Computed values

TlPS2Se2 (C2), with the lattice vectors of InPS2Se2
functional: SCAN
computed minimum vertical band gap: 1.111 eV

CoSbTe (P213)
functional: SevenNet-0 (machine-learned potential)
V/N: 20.6 Å³ per atom

ordered Sn0.125Ge0.75Si0.125 (I-4), (001) biaxial strain, ε = +3%
functional: LDA
remark: without LO-TO splitting
maximum zone-center phonon frequency (no LO-TO splitting): 354 cm-1

AgPd2Sr2 (Immm)
functional: r²SCAN
longest Ag bond length in the first coordination shell: 2.781 angstrom

Mo4S2Se5Te (P3m1), on the lattice of Ti4S2Se5Te
functional: rVV10
remark: without LO-TO splitting
maximum zone-center phonon frequency (no LO-TO splitting): 307 cm-1

InCuRh2B (P4/mmm)
functional: r2SCAN+rVV10
density of states within about 0.2 eV of the Fermi energy: 0.242 states/eV per atom

CsInTe2 (I-4m2)
functional: GW (G₀W₀@HSE06)
computed minimum vertical band gap: 2.026 eV

double perovskite La2MgGeO6
functional: GGA-PBEsol
lowest ω_opt(Γ) (< 0 if imaginary): 23.31 cm-1

AlZnAu2Li (P3m1), with the lattice vectors of MgAu2ZnAl
functional: r²SCAN
resistivity ρ at 300 K: 13.7 μΩ-cm

WMo2Cr (F-43m), -1.5% biaxial strain in the (001) plane
functional: HSE
computed electronic band gap: 0.00 eV

Zr3SiO (Cmcm)
functional: HSE12
V/N: 16.3 Å³ per atom

Ni2PdSc3 (P4/mmm)
functional: GGA-PBEsol
resistivity ρ at 300 K: 10.5 μΩ-cm

Cu2LiSbS4 (I-42m)
functional: r2SCAN+SOC
V/N: 20.1 Å³ per atom

AsPO4 (Cmcm)
functional: HSE
computed electronic band gap: 5.13 eV

CdZnHg2SeTe3 (Cm)
functional: GGA-PBEsol
V/N: 31.2 Å³ per atom

TiGeSi2O8 (Immm), (001) biaxial strain, ε = +1.6%
functional: WC
computed electronic band gap: 1.59 eV

BaSrAuBi (F-43m)
functional: PET-MAD-S 1.6 (machine-learned potential)
remark: without LO-TO splitting
maximum zone-center phonon frequency (no LO-TO splitting): 99 cm-1

H (hydrogen) (Pa-3), at 4 GPa
functional: PBEsol+D3
remark: doubtful: the pseudopotential, basis or grid may have caused an error
V/N: 5.6 Å³ per atom

rutile niobium dioxide (P42/mnm)
functional: MS-PBEl
density of states within about 0.2 eV of the Fermi energy: 0.439 states/eV per atom

NiBaPF (P4/nmm), (001) biaxial strain, ε = -0.8%
functional: BEEF-vdW
density of states within about 0.2 eV of the Fermi energy: 0.434 states/eV per atom
strain-induced change in total energy: 0.819 meV/atom
average in-plane stress (tensile positive): -0.753 GPa

SeOF2 (seleninyl fluoride) (Pca21)
functional: PET-OMAD-S+D3(BJ) (machine-learned potential)
lowest ω_opt(Γ) (< 0 if imaginary): 42.35 cm-1

ScCsO2 (P63/mmc), with the lattice vectors of CsLuO2
functional: HSE
remark: without LO-TO splitting
maximum zone-center phonon frequency (no LO-TO splitting): 534 cm-1

Co3W (I4/mmm)
functional: PET-OMat-S (machine-learned potential)
V/N: 11.7 Å³ per atom
lab value: Co3W (P63/mmc): volume 11.69 Å³/atom (diffraction)

TiReB2 (Amm2)
functional: PET-OMat-S (machine-learned potential)
formation energy per atom: -0.70 eV atom⁻¹

SrCd2TeO6 (R-3)
functional: HSE
conduction-band effective mass: 0.31 mₑ

ordered Sn0.875Si0.125 (R3m), (11-20) biaxial strain, ε = +1.5%
functional: HSEsol
strain-induced change in total energy: 4.669 meV/atom
average in-plane stress (tensile positive): 1.541 GPa

β-Ga2O3 (C2/m), +1% biaxial strain in the (001) plane
functional: GGA-PBEsol
V/N: 10.7 Å³ per atom
lab value: unstrained Ga2O3 (C2/m): volume 10.44 Å³/atom (273 K, diffraction)

SiO2 (silica) (Ibam), (010) biaxial strain, ε = -1.2%
functional: HISS
computed minimum vertical band gap: 8.924 eV
lab value: unstrained SiO2 (P42/mnm): optical gap 8.75 eV (single crystal, 290 K, optical absorption threshold)

SbAlO2S (P4mm)
functional: HSE
formation energy per atom: -1.61 eV atom⁻¹

MgGa4O7 (C2/c)
functional: WC
conduction-band effective mass: 0.30 mₑ

ZnLa3N (P4/mmm)
functional: GGA-PBEsol
computed electronic band gap: 0.00 eV

Sn2Sb2Te2Se3 (Cm)
functional: r²SCAN
remark: doubtful: the cell and its end members may not have kept one structure
enthalpy of mixing ΔH_mix from the Cm end members Sn2Sb2Se5 and Sn2Sb2Te5: 22.46 meV/atom